Hg2Mg4S3Se3 (P3m1)
functional: PBEsol+D3
hole mass (harmonic mean over directions): 0.301 m_e

GeSn2S2Se4 (P3m1)
functional: DFT (LDA)
calculated band gap: 0.00 eV

Sc3ZrAs2 (P-4m2), on the lattice of Sc3ZrSb2
functional: DFT-PBEsol
resistivity times mean free path, ρλ (along c): 47.97 10⁻¹⁶ Ω m²

cubic InN
functional: GFN1-xTB (tight binding)
volume: 17.4 Å³ per atom
experiment: InN (P63mc): volume 15.39 Å³/atom (diffraction)